crystal	space group	system	method	remark	vacuum work function [eV]	experimental value
TaWSi	-	(010) film, about 9 Å thick ({100} on the underlying tetragonal axes)	r2SCAN	-	3.98	-
Ba2Sr3Pd intermetallic	Immm, no. 71	(100) face, 11.0 Å thick	PBEsol	-	2.60	-
VPd2 intermetallic	-	thin (100)-oriented layer, t ≈ 12 Å, outermost Pd atoms replaced with Cu	HSE06	-	4.43	-
AlSb (aluminum antimonide)	Cm, no. 8	(010) face, 4.8 Å thick	WC	-	3.72	AlSb (zincblende, F-43m): work function = 4.86 eV
Hf2Rh2In intermetallic	P4/mbm, no. 127	(100) face, 3.8 Å thick	N12	-	3.94	-
CaZn2GaAl intermetallic	I-4m2, no. 119	(100) face, 4.1 Å thick	EV93	-	3.22	-
hafnium cobalt germanide (HfCoGe)	Pnma, no. 62	(001) face, 3.6 Å thick	PBEsol	-	3.78	-
Sc4Zr intermetallic	I4/m, no. 87	(110) face, 5.1 Å thick	r2SCAN+SOC	-	2.99	-
hafnium zirconium carbide (HfZr2C3)	P-3m1, no. 164	(10-10) face, 5.7 Å thick	r2SCAN	-	3.77	-
copper phosphide (Cu2P)	Fm-3m, no. 225	(111) face, 12.5 Å thick	LDA	-	5.08	-
Fe2Pt3Ni	P4/mmm	(110) surface, 3.8 Å film	PBEsol	-	5.23	-
TaMo2CN2(11-20) slab	P-6m2, no. 187	5.8 Å thick	GAM	-	4.20	-
MgIr8 intermetallic	I4/mmm, no. 139	(100) face, 8.2 Å thick	PBEsol	-	4.99	-
titanium niobium oxide (TiNbO4)	-	thin (110)-oriented layer, thickness ≈ 7 Å, indexed as {100} in the underlying tetragonal cell	HSE06	-	4.19	-
SrCu3 intermetallic	-	thin (11-20)-oriented layer, ca. 10 Å thick	vdW-DF2	-	3.70	-
WCr8 intermetallic	I4/mmm, no. 139	(110) face, 6.1 Å thick	WC	-	4.73	-
RuNi2Al3 intermetallic	P4/mmm, no. 123	(101) face, 5.6 Å thick	BLYP	-	3.75	-
titanium tantalum indium carbide (Ti3TaIn2C2)	P3m1, no. 156	(11-20) face, 6.2 Å thick	r2SCAN+SOC	-	3.60	-
MnFe2Ni intermetallic	P4mm, no. 99	(110) face, 6.9 Å thick	HSE06	doubtful	4.24	-
Ni3Sn2Sb	Cmcm	(100) surface, 17.7 Å film	r2SCAN	-	4.62	-
HfZrMoZn intermetallic	P4mm, no. 99	(110) face, 11.9 Å thick	WC	-	4.34	-
LiTaIrAl intermetallic	F-43m, no. 216	(110) face, 10.8 Å thick	PBEsol	-	3.84	-
Hf2CoNi6	-	(001) film, about 12 Å thick (on the ordered crystal's own axes), with Pt for the outermost Ni	TM	doubtful	5.29	-
Y2C electride	R-3m	(11-20) surface, 7.1 Å film	PBEsol	-	2.79	Y2C (R-3m): work function = 2.9 eV (polycrystal, photoelectron spectroscopy)
K2VBr6	Fm-3m	(111) surface, 5.9 Å film	PBEsol	-	5.47	-
Mn2Te3	P63/mcm	(10-11) surface, 4.0 Å film	LDA	-	4.89	-
RhPt4 intermetallic	-	thin (110)-oriented layer, thickness ≈ 9 Å, indexed as {210} in the underlying cubic cell, Ni substituted for the outermost Pt	PBEsol+SOC	-	5.05	-
lanthanum copper cobalt phosphide (LaCuCoP2)	I-4m2, no. 119	(100) face, 7.9 Å thick	HSE06	-	3.86	-
TaWN2	P3m1	(11-20) surface, 6.0 Å film	r2SCAN	-	3.94	-
L12 Fe3Pt(311) slab	-	4.4 Å thick	r2SCAN+rVV10	-	4.61	-
CaScSe2	P4/mmm	(110) surface, 5.6 Å film	HSE06	-	2.54	-
Ni3P (trinickel phosphide)	Cmcm, no. 63	(001) face, 13.1 Å thick	r2SCAN	-	4.05	-